MS2 gives trigonal Sn2GeTe3 (space group P-3m1) (+2% (0001) biaxial strain, out-of-plane dimension fixed) an energy difference ΔE with respect to the unstrained lattice of 6.584 meV per atom and a mean biaxial stress (tension positive) of 1.771 GPa.
r2SCAN+D4 predicts that trigonal Mg2ZnO3 (space group P-3m1) (biaxial ε∥ = +1.2%, (0001) plane) has a calculated band gap of 3.74 eV.
vdW-DF-cx predicts that hexagonal WMo2SnSe8 (space group P-6m2) (remark: doubtful: it includes the strain energy of another functional's geometry) has a formation energy of -0.45 eV per atom.
PBEsol gives zinc blende SiGe (space group F-43m) a Poisson's ratio (Hill) of 0.213, a theoretical Vickers hardness (Hv, empirical model) of 8.673 GPa, an aggregate compressional wave velocity VP of 6.328 km/s, a vt (polycrystal) of 3.822 km/s and a Debye characteristic temperature from elastic data of 454.0 K.
r2SCAN+rVV10 predicts that AlB5N5P (space group Cm) has a volume of 12.0 Å^3/atom.
GFN1-xTB (tight binding) gives α-Sn (space group Fd-3m) (biaxial ε∥ = +0.5%, (001) plane) a volume of 34.5 Å^3/atom. In experiments on unstrained Sn (Fd-3m), the volume is 34.19 Å³/atom (diffraction).
HSEsol gives orthorhombic Ba2GeO4 (space group Pnma) (under 6 GPa) a calculated min. direct gap of 6.197 eV.
PBE predicts that ZrGeO4 (space group I-4m2) (at 8 GPa) has a volume of 12.3 Å^3/atom. When ZrGeO4 (I41/a) at ambient pressure is measured, the volume is 10.41 Å³/atom (diffraction).
LDA predicts that trigonal Cd4SSeTe2 (space group P3m1) has a volume of 29.6 Å^3/atom.
PBE gives rhombohedral Ga7N3As3Sb (space group R3m) a lattice parameter a of 3.753 angstrom, a c lattice constant of 65.97 angstrom, a ρ of 5.427 g/cc and an average nearest-neighbour interatomic distance of 2.180 angstrom.
MACE-MPA-0 (machine-learned potential) gives rhombohedral SnSiGe2 (space group R3m) (biaxial ε∥ = +2.4%, (0001) plane) an energy difference ΔE with respect to the unstrained lattice of 9.339 meV per atom and a mean biaxial stress (tension positive) of 2.372 GPa.
SevenNet-l3i5 (machine-learned potential) gives In2SbP (space group P-4m2) a GH of 20.24 GPa, a Young's modulus (Voigt–Reuss–Hill average) of 52.69 GPa, an elastic modulus C11 of 72.16 GPa, an elastic modulus C12 of 24.29 GPa, an elastic modulus C13 of 34.39 GPa and an elastic modulus C33 of 69.13 GPa.
PBEsol predicts that Pb2FeTaO6 (space group Pmm2) (+2% biaxial strain in the (010) plane) (remark: not the ground state) has a D(E) averaged from about 0.2 eV below to about 0.2 eV above EF of 0.181 states/eV per atom, a near-EF spin polarization of -50.53 % and a maximum atom-resolved spin moment of 3.669 μB. Experimentally, unstrained Pb2FeTaO6 (alloy, R3m) has an ordered moment of 3.08 μB (for Fe, 10 K, neutron powder diffraction).
PBEsol predicts that rhombohedral RbYS2 (space group R-3m) (biaxial ε∥ = +1%, (11-20) plane) has an energy difference ΔE with respect to the unstrained lattice of 1.655 meV per atom and a mean biaxial stress (tension positive) of 0.982 GPa.
r2SCAN predicts that NiBNP (space group P-6m2) (+2.4% biaxial strain in the (0001) plane) has a D(E) averaged from about 0.2 eV below to about 0.2 eV above EF of 0.531 states/eV per atom.
r2SCAN gives rhombohedral RuCu (space group R-3m) a D(E) averaged from about 0.2 eV below to about 0.2 eV above EF of 1.069 states/eV per atom and an average vF of 4.155 10⁵ m/s.
SCAN predicts that pyrochlore In2Mn2O7 (ferromagnetic (001) sheets with alternating magnetization) has a maximum atom-resolved spin moment of 2.746 μB.
MACE-MPA-0+D3(BJ) (machine-learned potential) gives BaI2 (space group P-62m) a volume of 41.1 Å^3/atom. As measured, BaI2 (Pnma) has a volume of 42.18 Å³/atom (diffraction).
PBEsol gives HgZnS2 (space group P3m1) a calculated band gap of 0.39 eV.
r2SCAN predicts that orthorhombic CsYHgSe3 (space group Cmcm) (biaxial ε∥ = -1%, (001) plane) has a volume of 31.4 Å^3/atom. Experiment gives unstrained CsYHgSe3 (Cmcm) a volume of 30.65 Å³/atom (153 K, diffraction).
rSCAN predicts that rhombohedral ZrW3TiC5 (space group R3m) has a D(E) averaged from about 0.2 eV below to about 0.2 eV above EF of 0.415 states/eV per atom.
PBE predicts that tetragonal GeSb2S4 (space group I-4m2) (under 2 GPa) has a volume of 22.8 Å^3/atom.
r2SCAN+rVV10 predicts that tetragonal Li2MnCoP2 (space group P-4m2) (biaxial ε∥ = +1%, (001) plane) has a volume of 13.3 Å^3/atom.
GW (G0W0@PBE) predicts that rhombohedral GeS (space group R3m) (remark: doubtful: the step to a band edge, which was taken from another method's bands, may not hold here) has a calculated band gap of 0.20 eV. When GeS (Pnma) is measured, the band gap is 1.6 eV.
PET-OMat-S (machine-learned potential) predicts that C15 LaRh2 (space group Fd-3m) has a volume of 19.0 Å^3/atom. When LaRh2 (Fd-3m) is measured, the volume is 18.63 Å³/atom (diffraction).
r2SCAN gives tetragonal ScAlN2 (space group P4/mmm) (biaxial ε∥ = +3%, (100) plane) a direction-averaged hole mass mh (harmonic mean) of 0.318 m0, an energy difference ΔE with respect to the unstrained lattice of 29.18 meV per atom and a mean biaxial stress (tension positive) of 15.06 GPa.
PBE+D3(BJ) gives trigonal VSnSe4 (space group P-3m1) a net magnetic moment μ of 0.18 μ_B/atom.
PBE+D3(BJ) predicts that monoclinic ZnSnO2 (space group Pm) has a volume of 16.5 Å^3/atom.
PBE predicts that YOI (space group P4/nmm) (on the lattice of BiOI) has a direction-averaged hole mass mh (harmonic mean) of 0.706 m0.
PET-OMat-S (machine-learned potential) gives chalcopyrite CuGaS2 (space group I-42d) (started as I-42d) a volume of 19.1 Å^3/atom. In experiments on CuGaS2 (I-42d), the volume is 18.72 Å³/atom (diffraction).
PET-MAD-S 1.6 (machine-learned potential) predicts that orthorhombic PbCdTe2 (space group Pmn21) has a bulk modulus B of 36 GPa.
PBE+D3(BJ) gives CdI2-type MgI2 (biaxial ε∥ = -2%, (0001) plane) a volume of 32.5 Å^3/atom. As measured, unstrained MgI2 (P-3m1) has a volume of 34.18 Å³/atom (150 K, diffraction).